Computed values

## 2H-carborundum [P63mc, No. 186]
GGA-PBE results
remark: without LO-TO splitting
highest zone-center phonon: 816 cm-1
observed: SiC (3-layer polytype, F-43m): highest zone-centre phonon = 795 cm⁻¹ (Raman)

## LiBaBi [P63/mmc, No. 194]
MS2 results
volume: 33 Å³/atom

## AgNiSn2 [P-3m1, No. 164]
GGA-PBE results
density of states within about 0.2 eV of the Fermi level: 0.442 states/eV per atom
mean Fermi velocity: 7.545 10⁵ m/s

## WMoN2 [Pmm2]
GGA-PBEsol results
remark: without LO-TO splitting
highest zone-center phonon: 585 cm-1

## half-Heusler NbRuSb [F-43m, No. 216]
B3LYP results
computed band gap: 1.4 eV

## ZnO [F-43m], at 4 GPa
Tersoff (force field) results
volume: 11 Å³/atom
observed: ZnO (P63mc) at ambient pressure: volume = 11.90 Å³/atom (293 K, diffraction)

## TiNbC2 [P4/mmm, No. 123]
PET-OMAD-S (machine-learned potential) results
transverse speed of sound in a polycrystal: 4.945 km/s
elastic Debye temperature: 746.0 K

## CdSnSeTe [P3m1, No. 156], fixed CdZnSeTe cell
GGA-PBEsol results
mean distance to the nearest neighbour: 2.554 Å
mean distance from the Sn site to its 4 nearest neighbours: 2.663 Å

## LaRu2Si2 [Fmmm, No. 69]
GGA-PBEsol results
elastic Debye temperature: 411.2 K
observed: LaRu2Si2 (I4/mmm): Debye temperature = 320 K (polycrystal, calorimetric, low-temperature specific heat)

## NbW2CN2 [P-6m2]
GGA-PBEsol results
resistivity at 300 K: 15 μΩ cm

## PbTiSe3 [P4mm, No. 99]
SevenNet-0 (machine-learned potential) results
volume: 28 Å³/atom

## rock salt potassium fluoride, under biaxial strain of +3% in the (001) plane
GGA-PBEsol results
density: 2.459 g/cm³
mean distance to the nearest neighbour: 2.624 Å
shortest distance from F to its first shell of neighbours: 2.624 Å
longest distance from F to its first shell of neighbours: 2.734 Å
strain normal to the (001) plane: -1.170 %
observed: unstrained KF (NaCl type, Fm-3m): density = 2.481 g/cm³ (293 K)

## ScInGaN3 [P3m1]
GGA-PBEsol results
electron effective mass: 0.37 m_e

## K4ZnAs2 [R-3m, No. 166], under 1.5 GPa pressure
GGA-PBEsol results
volume: 33 Å³/atom
observed: K4ZnAs2 (R-3m) at ambient pressure: volume = 36.67 Å³/atom (293 K, diffraction)

## hexagonal close-packed lanthanum metal
r2SCAN+rVV10 results
remark: doubtful
density of states within about 0.2 eV of the Fermi level: 1.844 states/eV per atom

## calcium boride (CaB6) [Pm-3m, No. 221]
r2SCAN+rVV10 results
remark: doubtful: it includes the strain energy of another functional's geometry
formation energy: -0.5 eV/atom
observed: formation enthalpy = -28.6 kcal/mol (298 K)

## TiAg [P4/nmm, No. 129]
r²SCAN results
resistivity at 300 K: 18 μΩ cm

## HfZr2NbN4 [I-4m2, No. 119]
r²SCAN results
remark: without LO-TO splitting
highest zone-center phonon: 524 cm-1

## CaCu5 [P6/mmm, No. 191]
PW91 results
formation energy: -0.1 eV/atom

## ordered Mg0.5Zn0.5O [P-4m2, No. 115], under biaxial strain of +0.8% in the (100) plane
rigid-ion Morse (force field) results
energy relative to the unstrained cell: 0.975 meV/atom
mean in-plane stress, positive in tension: 1.655 GPa

## B2NP [Amm2]
PET-MAD-S 1.6+D3(BJ) (machine-learned potential) results
remark: without LO-TO splitting
highest zone-center phonon: 1415 cm-1

## TaMoN2 [P-6m2, No. 187]
r²SCAN results
volume: 10 Å³/atom

## hcp rhenium [P63/mmc, No. 194]
LAK results
density of states within about 0.2 eV of the Fermi level: 0.765 states/eV per atom
mean Fermi velocity: 5.659 10⁵ m/s

## berndtite (stannic sulfide) [P-3m1, No. 164], under biaxial strain of +0.5% in the (0001) plane
GW (G₀W₀@PBE) results
computed smallest direct gap: 2.278 eV
observed: unstrained SnS2 (CdI2 type (C6), P-3m1): smallest direct gap = 2.88 eV (direct transition, optical absorption)

## rhombohedral barium titanium oxide [R3m, No. 160]
PET-OMat-S (machine-learned potential) results
volume: 14 Å³/atom
observed: volume = 12.84 Å³/atom (diffraction)

## AgGaSn [R3m, No. 160]
PET-MAD-S 1.6 (machine-learned potential) results
volume: 21 Å³/atom

## Al3N2As [P3m1, No. 156]
r2SCAN+rVV10 results
density of states within about 0.2 eV of the Fermi level: 0.191 states/eV per atom
Drude plasma energy (mean over directions): 4.364 eV
Drude plasma energy (in the basal plane): 4.692 eV
Drude plasma energy (along c): 3.620 eV
resistivity times mean free path, ρλ (mean over directions): 18.97 10⁻¹⁶ Ω m²
resistivity times mean free path, ρλ (in the basal plane): 17.03 10⁻¹⁶ Ω m²

## γ-TiAl [P4/mmm], at 2 GPa
GGA-PBE results
remark: without LO-TO splitting
highest zone-center phonon: 309 cm-1

## LaYO3 [P3m1]
HSE06@PBE results
computed smallest direct gap: 6.225 eV

## Nb [Im-3m]
GFN1-xTB (tight binding) results
volume: 19 Å³/atom
observed: volume = 18.56 Å³/atom (diffraction)

## ZrPtGe [F-43m]
PW91 results
computed smallest direct gap: 1.710 eV

## MgAl2GeN4 [I-4, No. 82]
PET-OMAD-S (machine-learned potential) results
elastic constant C44: 137.2 GPa
Poisson's ratio (Hill average): 0.263
longitudinal speed of sound in a polycrystal: 8.913 km/s
transverse speed of sound in a polycrystal: 5.054 km/s
elastic Debye temperature: 750.4 K